Computed values

r²SCAN gives tetragonal Ni1 Pd6 Zn2 (#136) an atomic volume of 14 Å^3/atom.

r²SCAN predicts that orthorhombic Ca1 La2 Pd1 Pt2 Sn3 (#38) has an atomic volume of 23 Å^3/atom.

r²SCAN predicts that monoclinic Mn1 Se3 Ti1 (#12) has an atomic volume of 22 Å^3/atom.

r²SCAN gives cubic Mn1 Nb6 Sn1 (#200) an atomic volume of 18 Å^3/atom.

r²SCAN gives EuZn5 (P6/mmm) an atomic volume of 17 Å^3/atom. In experiments on it, the volume is 18.40 Å³/atom (diffraction).

r²SCAN+rVV10 predicts that triclinic C8H5N4NaO4 (#2) has an atomic volume of 11 Å^3/atom. As measured, it has a volume of 11.84 Å³/atom (296 K, diffraction).

r²SCAN gives Nb2PtSn (P4/mmm) an atomic volume of 18 Å^3/atom.

r²SCAN+U+rVV10 gives orthorhombic Br4 Na2 V1 (#65) an atomic volume of 27 Å^3/atom.

r²SCAN+rVV10 gives triclinic C11H15ClN4O (#2) an atomic volume of 9 Å^3/atom.

r²SCAN predicts that monoclinic Al1 C1 Si1 Y2 (#11) has an atomic volume of 20 Å^3/atom.

r²SCAN predicts that orthorhombic Fe5 Rh1 (#65) has an atomic volume of 12 Å^3/atom.

r²SCAN gives MgZr2Cu3 (P-3m1) an atomic volume of 17 Å^3/atom.

r²SCAN predicts that orthorhombic Ce4 Cl2 O1 S4 (#36) has an atomic volume of 24 Å^3/atom.

r²SCAN gives hexagonal S6 Sb2 V3 (#193) an atomic volume of 20 Å^3/atom.

r²SCAN predicts that orthorhombic ordered Hf0.5Ti0.5Zn2 (#47) has an atomic volume of 16 Å^3/atom.

r²SCAN+U+rVV10 predicts that PuTiBr6 (C2/m) has an atomic volume of 31 Å^3/atom.

r²SCAN+U predicts that monoclinic Ho1 Mn1 O6 Te1 (#15) has an atomic volume of 12 Å^3/atom.

r²SCAN gives trigonal As2 Mn1 Ti1 (#164) an atomic volume of 17 Å^3/atom.

r²SCAN+rVV10 gives trigonal As2 La3 Te1 (#164) an atomic volume of 31 Å^3/atom.

r²SCAN predicts that orthorhombic Ag5 Y2 (#72) has an atomic volume of 21 Å^3/atom.

r²SCAN gives monoclinic ordered La2Sn0.5Si0.5 (#11) an atomic volume of 31 Å^3/atom.

r²SCAN predicts that orthorhombic O9 P2 Sn2 (#62) has an atomic volume of 14 Å^3/atom.

r²SCAN+U+rVV10 gives TlCeVCl6 (P-31c) an atomic volume of 30 Å^3/atom.

r²SCAN+U gives CsScPuBr6 (P312) an atomic volume of 42 Å^3/atom.